Computed values

| formula | symmetry | case | experimental value | functional | mean atomic volume [Å³ per atom] |
|---|---|---|---|---|---|
| trigonal Ti2Mo2Se5Te3 | P3m1 | - | - | r²SCAN+rVV10 | 23.4 |
| Co2Ni3Ru3 | Immm | - | - | GGA-PBEsol | 11.5 |
| SrPdPt2O6 | Cmmm | +4.5% biaxial strain in the (100) plane | - | r²SCAN | 13.0 |
| rhombohedral CuSc2O | R3m | -1.5% biaxial strain in the (0001) plane | - | HSE | 14.5 |
| rhombohedral MgGeTe2 | R-3m | - | - | GGA-PBEsol | 26.0 |
| cubic Nb3WO8 | Pm-3m | - | - | r²SCAN-L | 10.2 |
| monoclinic Sc4GeO8 | C2/m | - | - | r²SCAN | 11.9 |
| Cr2Ir | Fd-3m | - | - | PET-OMat-S (machine-learned potential) | 12.4 |
| α-Ti | - | +1% uniaxial strain along [0001] | unstrained Ti (P63/mmc): volume = 17.66 Å³/atom (diffraction) | spline MEAM (force field) | 17.5 |
| famatinite Cu3SbS4 | I-42m | - | volume = 19.49 Å³/atom (diffraction) | vdW-DF3-opt1 | 19.2 |
| hexagonal Sc3CoAl3Si2 | P-62m | - | - | MACE-MPA-0 (machine-learned potential) | 16.3 |
| tetragonal Li2BeSiTe4 | I-4 | at 2 GPa | - | GGA-PBEsol | 25.4 |
| rhombohedral Ga4AlN3Sb2 | R3m | - | - | HISS | 16.5 |
| cubic LiNbOsSn | F-43m | - | - | HSE | 15.6 |
| orthorhombic ScInSnAl | Pmmm | - | - | GGA-PBEsol | 20.9 |
| Ba2SrH3O3Br3 | R3 | +2% uniaxial strain along [11-20] | - | optB88-vdW | 21.7 |